Computed values

formula  space group  case  lab value  method  remark  computed E$_{g}$^dir [eV]
wurtzite aluminium phosphide  P6$_{3}$mc, hexagonal  uniaxially strained by +2% along [1$\bar{1}$00]  unstrained AlP (zincblende, F-43m): smallest direct gap 3.62 eV (300 K, excitonic gap, photoluminescence)  WC  -  2.058
Cs$_{3}$Rb$_{2}$Br$_{2}$I$_{3}$  I4/mmm, tetragonal  uniaxially strained by +0.8% along [001]  -  r²SCAN+rVV10  -  4.196
Mo2SSe3  -  sheet, -1.5% uniaxial strain along a shortest lattice vector  -  HSE06@PBE  -  2.102
fluorite cadmium(II) fluoride  Fm$\bar{3}$m, cubic  -  smallest direct gap 8.7 eV  HSE06@PBE  -  5.614
lonsdaleite elemental silicon  -  -  Si (phase not stated): smallest direct gap 3.4 eV (4 K)  GGA-PBE  -  0.998
CdAl$_{2}$SiO$_{6}$  P$\bar{3}$m1, trigonal  -  -  HSE06@PBE  -  2.124
silicon dioxide (SiO$_{2}$)  Fd$\bar{3}$m, cubic  -  SiO2 (P42/mnm): optical gap 8.75 eV (single crystal, 290 K, optical absorption threshold)  GW (G0W0 from PBE)  -  8.520
Al3P2As  P3m1  -0.5% uniaxial strain along [0001]  -  GLLB-SC  -  3.562
tetragonal BaTiO3  P4mm  -  smallest direct gap 3.05 eV (298 K, optical absorption)  WC  -  2.334
BiTeI  P21/c  -  BiTeI (P-3m1): band gap 0.38 eV  PBE0@PBE  -  2.179
Cd3ZnTe4  Cm  -3% biaxial strain in the (001) plane  -  GGA-PBEsol  -  0.683
4H-GeC  P63mc  -  -  GW (G0W0 from PBE)  -  4.091
ZrSnGeSi3N8  R3m  +2.4% uniaxial strain along [0001]  -  PBE0@PBE  -  2.638
K$_{2}$NaGaP$_{2}$  Ibam, orthorhombic  +3% strain along [010], no Poisson relaxation  -  HSE06@PBE  -  1.833
NaAuRe$_{2}$O$_{8}$  I$\bar{4}$, tetragonal  at a pressure of 3 GPa  -  GGA-PBEsol  -  1.142
Al$_{4}$TeSe$_{2}$S  P3m1, trigonal  in the unit cell of Ga$_{4}$TeSe$_{2}$S  -  DFT-LDA  -  1.305
γ-trisilicon tetranitride  Fd$\bar{3}$m, cubic  (001)-plane biaxial strain: -1.6%  unstrained Si3N4 (c (cubic), Fd-3m): band gap 4.8 eV  HSE06@PBE  -  4.680
PbCaTi$_{2}$O$_{6}$  P4/mmm, tetragonal  -  -  LAK  -  2.684
BaPbZr$_{2}$O$_{6}$  Pmm2, orthorhombic  (001)-plane biaxial strain: -3%  -  GW (G0W0 from PBE)  -  5.096
HfSnN$_{2}$Cl$_{2}$  -  2D sheet  -  GGA-PBE  -  2.466
Mg$_{6}$ZnS$_{7}$  R$\bar{3}$m, rhombohedral  -  -  r²SCAN+D3(BJ)  -  2.842
HfPtSe2Te2  -  sheet  -  GGA-PBEsol  doubtful: the gap is so narrow that the bands may be crossed or inverted  0.620
ordered Sn$_{0.125}$Si$_{0.375}$Ge$_{0.5}$  Pmm2, orthorhombic  (001)-plane biaxial strain: +1%  -  PBE0@PBE  doubtful: the step to a band edge, which was taken from another method's bands, may not hold here  1.512
hafnium dioxide (HfO$_{2}$)  P4$_{2}$/nmc, tetragonal  uniaxially strained by -1.2% along [001]  unstrained HfO2 (monoclinic, P21/c): smallest direct gap 5.61 eV (powder, 300 K, diffuse reflectance)  GGA-PBEsol  -  4.629